DFT results

r2SCAN predicts that KBaBiWO6 (space group F-43m) has a volume of 15 Å³/atom.
r2SCAN gives a (201)-oriented surface of Fe5Pt3 (space group Cmmm, No. 65) a surface energy of 2.2 J/m2.
r2SCAN+rVV10 gives (H3O)4HfTaF12 (space group P-1) a bulk modulus of 17 GPa.
r2SCAN gives BSb (space group F-43m, No. 216) a density of 6.09 g/cm³, an energy above competing phases of 304 meV/atom and a cohesive energy of 4.06 eV/atom.
In experiments on CaAl4O7 (C2/c), the bulk modulus is 123 GPa (single crystal, high-pressure synchrotron single-crystal X-ray diffraction). r2SCAN predicts that grossite (CaAl4O7) has a bulk modulus of 123 GPa.
r2SCAN+rVV10 gives Bi3Se2S2 (space group C2/m) a volume of 29 Å³/atom.
r2SCAN gives LaPtGe (space group I4_1md, No. 109) a density of 9.76 g/cm³, an energy above competing phases of -69 meV/atom, a cohesive energy of 5.70 eV/atom and a states at Fermi level of 0.57 per eV per atom.
RPBE predicts that the (107) surface of Dy3Ni4Si4 (space group Immm) has an adsorption energy of whole N2 in RPBE of -0.55 eV.